Computed values

Experiment gives EuOs4Sb12 (Im-3) a saturation moment per atom of 0.353 μB (filled skutterudite, single crystal, printed per Eu). When skutterudite EuOs4Sb12 is calculated with PBE+U, the net moment is 0.39 μB per atom. When tetragonal PbTiO3 in P4mm is calculated with GW (G0W0@PBE), the calculated band gap is 3.25 eV. We ran DFT (LDA) on BaPbRu2O6 in Imm2 and found that its net moment is 0.30 μB per atom. When HfTi3O8 in R-3m (on the lattice of HfZr3O8) is calculated with DFT-PBE, the mean electron mass is 1.23 electron masses. When CoPdNi2Si8 in Cm (+1.6% biaxial strain in the (010) plane, other dimensions held) is calculated with DFT (r2SCAN), the calculated band gap is 0.00 eV. We ran WC on SrHfO2F2 in R3m and found that its energy of formation is -3.73 eV per atom. When CdBiO2Cl in P21/m (-1% uniaxial strain along [001]) is calculated with PBE+D3(BJ), the energy relative to the unstrained cell is 0.422 meV/atom and the uniaxial stress, positive in tension is -0.656 GPa. When CdZnW2O8 in P2 (-1.2% uniaxial strain along [100]) is calculated with DFT-PBE, the energy relative to the unstrained cell is 0.625 meV/atom and the uniaxial stress, positive in tension is -1.405 GPa. We ran PET-OMat-S (machine-learned potential) on IrCo6 in Cmcm and found that its energy of formation is 0.24 eV per atom. In the lab, unstrained GaP0.5As0.5 (alloy, F-43m) shows a band gap of 2.05 eV. When CuAu-ordered Ga2PAs in P-4m2 (-2% biaxial strain in the (001) plane) is calculated with GW (G0W0@LDA), the calculated band gap is 1.50 eV. We ran MACE-MPA-0+D3(BJ) (machine-learned potential) on In3GaSe2S2 in R3m and found that its elastic constant C44 is 13.16 GPa and its Poisson's ratio (Hill average) is 0.254. We ran PET-OMat-S (machine-learned potential) on HfTaSi8C10 in Cm and found that its energy of formation is -0.11 eV per atom. Experiment gives ZnSe (zinc blende, F-43m) a highest zone-centre phonon of 205 cm⁻¹ (powder, 300 K, Raman scattering). When wurtzite zinc(II) selenide in P63mc is calculated with DFT-PBEsol (remark: without LO-TO splitting), the top optical phonon is 214 cm⁻¹. When Hf2ZrTiO8 in C222 is calculated with DFT-PBEsol, the lowest optical phonon at the zone centre (negative if imaginary) is 94.80 cm⁻¹. When Ag2SnBr6 in Fm-3m is calculated with DFT-PBEsol, the density is 5.236 g/cm³, the mean distance to the nearest neighbour is 2.798 Å, the lattice constant a is 10.11 Å and the mean distance from the Ag site to its 12 nearest neighbours is 3.574 Å. When Ti2TaNbRu4 in P4/mmm is calculated with DFT-PBEsol, the density of states within about 0.2 eV of the Fermi level is 0.723 states/eV per atom. We ran DFT-PBE on FeCuIr4Se8 in F-43m (+1% uniaxial strain along [001]) (remark: not the ground state) and found that its volume is 20.5 Å³ per atom. When Hf2SiGe in Pmmm is calculated with DFT-PBE, the density of states within about 0.2 eV of the Fermi level is 0.445 states/eV per atom. We ran DFT-PBEsol on PbSi3C2Ge2 in Cm (-0.5% biaxial strain in the (001) plane) and found that its lattice constant a is 10.90 Å, its lattice constant b is 3.065 Å, its lattice constant c is 8.641 Å, its density is 5.389 g/cm³, its mean distance to the nearest neighbour is 2.096 Å and its shortest distance from Si to its first shell of neighbours is 1.835 Å. We ran DFT (r2SCAN) on TaVRe in Imma (on the lattice of HfVRe) and found that its density of states within about 0.2 eV of the Fermi level is 0.806 states/eV per atom. We ran PET-OMAD-S (machine-learned potential) on Cd3HgSe4 in R3m and found that its energy of formation is -0.47 eV per atom. In experiments on unstrained CdTe (F-43m), the volume is 34.01 Å³/atom (diffraction). When cinnabar-type cadmium telluride in P3121 (-1.5% biaxial strain in the (0001) plane) is calculated with Stillinger-Weber (force field), the volume is 32.0 Å³ per atom. When TiMoSi in P3m1 is calculated with DFT-PBE (remark: doubtful: it includes the strain energy of another functional's geometry), the energy of formation is -0.05 eV per atom. When HfZrO4 in P-4m2 (+1% biaxial strain in the (001) plane) is calculated with DFT-PBEsol, the energy relative to the unstrained cell is 3.715 meV/atom and the mean in-plane stress, positive in tension is 5.732 GPa. Experimentally, In2O3 (Ia-3) has a formation enthalpy of -927.4 kJ/mol (298 K). When indium(III) oxide (In2O3) in P-421c is calculated with MACE-MPA-0 (machine-learned potential), the energy of formation is -1.57 eV per atom. We ran MACE-MPA-0 (machine-learned potential) on monoclinic strontium zinc tungstate (+2% biaxial strain in the (001) plane) and found that its energy relative to the unstrained cell is 4.582 meV/atom and its mean in-plane stress, positive in tension is 2.671 GPa. When HfTaMoC3 in P-3m1 (-2.25% uniaxial strain along [11-20], other dimensions held) is calculated with DFT (r2SCAN), the mean distance to the nearest neighbour is 2.200 Å, the shortest distance from Ta to its first shell of neighbours is 2.206 Å and the longest distance from Ta to its first shell of neighbours is 2.234 Å. When Sc3BSn (Pm-3m) is measured, the volume is 19.10 Å³/atom (diffraction). When Sc3BSn in Pm-3m is calculated with BLYP, the volume is 20.9 Å³ per atom. We ran LAK on Ge3Si5 in Amm2 and found that its volume is 21.7 Å³ per atom. We ran PET-OMat-S (machine-learned potential) on TaZrCN in P3m1 (-1.2% uniaxial strain along [1-100]) and found that its volume is 12.0 Å³ per atom. We ran HSE06@PBE on AlBN2 in Pmma (at 4.5 GPa) and found that its calculated band gap is 3.43 eV. When SnSiO4 in P321 is calculated with MS2, the hole mass (harmonic mean over directions) is 1.538 m_e.